At the DFT-HSE06 level, CsTl2F3 [I4/mmm] shows a computed band gap of 3.92 eV. According to DFT-r2SCAN, intermetallic MgPd₂Cd [I4/mmm, tetragonal] has a net magnetic moment of 0.00 μB per atom. According to DFT-r2SCAN, NaCuFe2Te3S [Cm] has a largest altermagnetic splitting of 0.30 eV, a mean altermagnetic splitting of 0.062 eV and a lead of the best altermagnetic order over the best other of 0.4 meV per magnetic atom. According to r2SCAN+U, KFe₂(PO₄)₂ [P2₁/c, monoclinic] has a computed band gap of 1.34 eV. According to r2SCAN+rVV10, KCaBr3 [Pnma] has a computed band gap of 5.43 eV. At the r2SCAN+rVV10 level, wurtzite MnTe [P63mc] shows a net magnetic moment of 0.00 μB per atom. According to r2SCAN0, TlB2F7 [P-6m2] has a volume of 17.1 Å³ per atom. At the DFT-r2SCAN level, FeNi [R-3m] shows a density of 8.48 g/cm³, an energy above competing phases of 107 meV/atom, a cohesive energy of 4.66 eV/atom and a states at Fermi level of 0.92 per eV per atom. When FeNi (tetrataenite, P4/mmm) is measured, the density is 8.275 g/cm³ (calculated from cell). According to G0W0 from r2SCAN, LiScO2 [I41/amd] has a computed excess of the least direct gap over the band gap by G0W0, before the exciton of 0.00 eV. At the HSEsol level, the lithium copper oxide LiCuO₂ [C2/m, monoclinic] shows a formation energy of -1.12 eV per atom. According to DFT-r2SCAN, V4C2N [C2/c] (no spin) has a formation energy of -0.80 eV per atom. According to DFT-r2SCAN, WMoCr2Rh6 [Amm2] (no spin) has a formation energy of -0.10 eV per atom. According to DFT-r2SCAN, the niobium nickel germanide NbNiGe [Pnma, orthorhombic] has a formation energy of -0.53 eV per atom. According to LAK, the sodium aluminum silicide NaAlSi [Pnma, orthorhombic] has a computed least direct gap of 0.67 eV. According to DFT-PBE, NdRhAl4Si2 [P4/mmm] (remark: 4f moments left out) has a net magnetic moment of 0.00 μB per atom. At the DFT-r2SCAN level, the strontium platinum iridium oxide Sr₂PtIrO₅ [P4/mmm, tetragonal] shows a volume of 13.6 Å³ per atom. According to DFT-r2SCAN, ScZrAsP [P4/mmm, tetragonal] has a formation energy of -1.54 eV per atom. According to r2SCAN+rVV10, α-iron sesquioxide [R3̄c, rhombohedral] has a net magnetic moment of 0.00 μB per atom. Experiment gives it a saturation moment per atom of 0.002 μB (α (hematite), in a saturating field, along perpendicular to [111], weak ferromagnetic moment of canted antiferromagnet). At the r2SCAN+rVV10 level, Ir3Te2I5 [P-1] shows a volume of 30.2 Å³ per atom. At the r2SCANh level, BaSbO3 [Fm-3m] shows a computed band gap of 1.58 eV. Experimentally, it has a smallest direct gap of 2.54 eV (breathing-distorted cubic perovskite, powder, 300 K, diffuse reflectance spectroscopy). According to DFT-r2SCAN, Cs2CuHgF6 [I4/mmm] (bands: r2scan) has a width of the frontier d band of 0.34 eV, a strongest hopping in the frontier d bands of 0.035 eV, a dimensions in which the strong hoppings join the ions of 2 and a spread of the frontier d orbitals' levels of 0.00 eV. At the DFT-HSE06 level, MgSnO3 [R3c] shows a computed least direct gap of 4.26 eV. According to DFT-HSE06, Lu₃YTeSe₅ [Cm, monoclinic] has a computed least direct gap of 2.14 eV. According to a test of r2SCAN's magnetic order (no splitting calculated), NaMn2HO2 [Cc] has a mean altermagnetic splitting in HSE06 of 0.000 eV. According to r2SCAN+rVV10, TlC₆F [P3m1, trigonal] has a volume of 13.1 Å³ per atom. At the DFT-r2SCAN level, the potassium silver fluoride K₂AgF₆ [C2/m, monoclinic] shows a computed least direct gap of 0.66 eV. According to DFT-r2SCAN, Ge₃SiO₈ [Cmmm, orthorhombic] has a density of 5.81 g/cm³, an energy above competing phases of 50 meV/atom and a cohesive energy of 5.32 eV/atom. According to r2SCAN+rVV10, the sodium nickel ruthenium fluoride NaNiRuF₆ [P312, trigonal] has a density of 4.77 g/cm³ and a cohesive energy of 4.24 eV/atom. At the DFT-r2SCAN level, intermetallic ZrFe₆Sn₆ [P6/mmm, hexagonal] shows a volume of 17.1 Å³ per atom. At the DFT-r2SCAN level, the potassium titanium telluride K₆TiTe₄ [Pmn2₁, orthorhombic] (remark: the magnetic order is undecided) shows a net magnetic moment of 0.18 μB per atom. At the DFT-r2SCAN level, sodium tetrahydroborate (NaBH₄) [R3, rhombohedral] shows a shear modulus of 6 GPa and a Young's modulus of 16 GPa. According to r2SCAN+rVV10, the barium strontium chloride Ba₂Sr₃Cl₉ [C2, monoclinic] has a volume of 31.4 Å³ per atom.